DFT results

crystal	space group	case	functional	bulk modulus B [GPa]	lab value
LaZrGa2Pb2	Amm2	-	PET-OMat-S (machine-learned potential)	53	-
B1 magnesium monoxide	-	-	rigid-ion Morse (force field)	169	bulk modulus 163 GPa (periclase, adiabatic)
SnSi3	R-3m	on the lattice of GeSi3	MACE-MPA-0 (machine-learned potential)	118	-
ordered Cd0.2Hg0.8S	I-4m2	-	SevenNet-0+D3(BJ) (machine-learned potential)	54	-
Mg2ZnCu3	R-3m	-	SevenNet-0 (machine-learned potential)	87	-
CdCl2-type cadmium dibromide	R-3m	-	optB88-vdW	22	-
CsAu3Se2	P-3m1	on the lattice of RbAu3Se2	DFT (PBE)	12	-
L12 TiZn3	-	-	SevenNet-0 (machine-learned potential)	105	-
ordered InP0.5As0.5	P3m1	-	PET-MAD-S 1.6 (machine-learned potential)	61	-
TaCrN2	Imm2	-	MACE-MPA-0 (machine-learned potential)	267	-
ordered Ba0.5Ca0.5ZrO3	Fm-3m	-	PBEsol+U	165	-
NiAuSn8	C222	-	SevenNet-l3i5 (machine-learned potential)	46	-
2H-Si0.5Ge0.5	-	-	DFT (PBE)	74	-
hexagonal tungstia	P6/mmm	-	DFT (PBE)	178	WO3 (P21/c): bulk modulus 27 GPa
wurtzite cadmium monosulfide	-	-	DFT (PBE)	54	bulk modulus 62 GPa
PbSnO2Te	I4mm	-	SevenNet-l3i5 (machine-learned potential)	44	-
MoSSe	P6_3mc	-	PBE+D3(BJ)	60	-
HfZr2S3Se3	P3m1	-	PET-MAD-S 1.6+D3(BJ) (machine-learned potential)	37	-
PbSiGe2	P-4m2	-	PET-MAD-S 1.6 (machine-learned potential)	58	-
TiMo4Cr3N8	P3m1	-	MACE-MPA-0 (machine-learned potential)	358	-
NaCl-type magnesium telluride	-	-	r2SCAN meta-GGA	51	-
CdHgTe2	P-4m2	-	DFT (PBEsol)	42	-
ordered AlSe0.5S0.5	Pmn2_1	-	PET-MAD-S 1.6 (machine-learned potential)	38	-
Cu2Zn3O5	Imm2	-	SevenNet-l3i5 (machine-learned potential)	124	-
hexagonal trilithium phosphide	P6_3/mmc	-	WC	40	bulk modulus 30 GPa (hexagonal Na3As-type, powder, 300 K, XRD pressure-volume data)
CaF2-type platinum dialuminide	-	-	r2SCAN meta-GGA	142	-
Ga3As2P	I-4m2	-	PET-OMAD-S+D3(BJ) (machine-learned potential)	74	-
ZrMo3N4	P-3m1	-	PET-OMAD-S (machine-learned potential)	315	-
Ag2CuSn	Pmm2	-	PET-OMAD-S (machine-learned potential)	102	-
InGaTe2	P4/mmm	-	PET-MAD-S 1.6 (machine-learned potential)	43	-
NiHgF3	Pm-3m	-	r2SCAN meta-GGA	100	-
L12 LuAl3	Pm-3m	lattice parameters set to LuGa3 values	rev-vdW-DF2	77	-